{"formula": "tetragonal zircon BVO", "xc": "PET-MAD-S 1.6 (machine-learned potential)", "volume [Å³/atom]": 14.3, "lab value": "volume = 14.63 Å³/atom (diffraction)"}
{"formula": "monoclinic In4BiAs2Sb", "sg": "No. 5", "xc": "TM", "remark": "doubtful: it includes the strain energy of another functional's geometry", "energy of formation [eV/atom]": -0.03}
{"formula": "AgGaS2", "sg": "R3m", "case": "on the lattice of AgAlS2", "xc": "HSE06+BSE", "median energy of the optical transitions [eV]": 5.181}
{"formula": "monoclinic Sn2Cd3Se2Te3", "sg": "No. 12", "xc": "GGA-PBEsol", "energy of formation [eV/atom]": -0.34}
{"formula": "Ga4Al3Sb2As5", "sg": "Imm2", "xc": "r²SCAN", "hole mass (harmonic mean over directions) [m_e]": 0.170}
{"formula": "monoclinic Ni3Cu2Co2", "sg": "No. 12", "xc": "WC", "density of states within about 0.2 eV of the Fermi level [states/eV per atom]": 1.030, "spin polarisation near the Fermi level [%]": -65.70, "largest spin moment on one atom [μB]": 1.627}
{"formula": "monoclinic La8P4Se2S", "sg": "No. 12", "case": "uniaxial [010] strain of -1.6%", "xc": "GGA-PBEsol", "density of states within about 0.4 eV of the Fermi level [states/eV per atom]": 0.583, "energy relative to the unstrained cell [meV/atom]": 3.756, "uniaxial stress, positive in tension [GPa]": -2.764}
{"formula": "Cu2Ga2SiGeSe8", "sg": "C2", "xc": "r²SCAN", "energy of formation [eV/atom]": -0.51}
{"formula": "cubic LiHfRhSn", "sg": "No. 216", "xc": "r²SCAN", "elastic constant C44 [GPa]": 98.67, "Poisson's ratio (Hill average)": 0.278, "longitudinal speed of sound in a polycrystal [km/s]": 4.824, "transverse speed of sound in a polycrystal [km/s]": 2.674, "elastic Debye temperature [K]": 348.2}
{"formula": "hexagonal Zr4SnC2Se", "sg": "No. 187", "xc": "SevenNet-l3i5 (machine-learned potential)", "bulk modulus [GPa]": 143}
{"formula": "tetragonal Co7Pb", "sg": "No. 139", "xc": "MACE-MPA-0 (machine-learned potential)", "bulk modulus [GPa]": 172}
{"formula": "CdGeTeO6", "sg": "P-31c", "xc": "rSCAN", "remark": "doubtful: it includes the strain energy of another functional's geometry", "energy of formation [eV/atom]": -1.50}
{"formula": "tetragonal PtSiGe", "sg": "No. 82", "xc": "MACE-MPA-0 (machine-learned potential)", "shear modulus (Hill average) [GPa]": 29.63, "Young's modulus (Hill average) [GPa]": 83.09, "highest zone-centre vibration of the computed cell [cm⁻¹]": 312.6, "energy relative to the P4/nmm order [meV/atom]": 31.97, "Poisson's ratio (Hill average)": 0.402, "longitudinal speed of sound in a polycrystal [km/s]": 4.405}
{"formula": "orthorhombic GeMgSe2", "sg": "No. 36", "xc": "PET-OMat-S (machine-learned potential)", "shear modulus (Hill average) [GPa]": 8.01, "Young's modulus (Hill average) [GPa]": 21.99, "Poisson's ratio (Hill average)": 0.373, "longitudinal speed of sound in a polycrystal [km/s]": 3.144, "transverse speed of sound in a polycrystal [km/s]": 1.415, "elastic Debye temperature [K]": 159.5}
{"formula": "hexagonal Ca2PdCuP2", "sg": "No. 187", "case": "(0001) plane strained biaxially by +1%", "xc": "OFR2", "volume [Å³/atom]": 19.1}
{"formula": "tetragonal Rb2SnH5F", "sg": "No. 107", "xc": "r²SCAN", "calculated smallest direct gap [eV]": 2.622}
{"formula": "W3Te4", "sg": "P63/m", "xc": "GGA-PBEsol", "volume [Å³/atom]": 23.2}
{"formula": "rhombohedral Ni2Se3", "sg": "No. 166", "xc": "DFT-LDA", "remark": "doubtful: it includes the strain energy of another functional's geometry", "energy of formation [eV/atom]": -0.20}
{"formula": "tetragonal NpB6 (neptunium hexaboride)", "sg": "No. 123", "xc": "GGA-PBEsol", "shear modulus (Hill average) [GPa]": 101.3, "Young's modulus (Hill average) [GPa]": 256.3, "elastic constant C11 [GPa]": 509.6, "elastic constant C12 [GPa]": 22.49, "elastic constant C13 [GPa]": 16.86, "elastic constant C33 [GPa]": 505.6}
{"formula": "trigonal CsRbMgCrH6", "sg": "No. 156", "case": "NSP calculation", "xc": "GGA-PBEsol", "calculated band gap [eV]": 0.00}
{"formula": "orthorhombic ZrTaMo6", "sg": "No. 38", "xc": "r²SCAN", "remark": "doubtful", "density of states within about 0.2 eV of the Fermi level [states/eV per atom]": 0.490}
{"formula": "monoclinic Mg2Pt4AlGa3", "sg": "No. 15", "xc": "GGA-PBEsol", "volume [Å³/atom]": 16.6}
{"formula": "monoclinic CuOF", "sg": "No. 12", "xc": "HSE12s", "net moment [μB/atom]": 0.33}
{"formula": "monoclinic Li2Al2SiS6", "sg": "No. 9", "xc": "HSE", "volume [Å³/atom]": 20.7}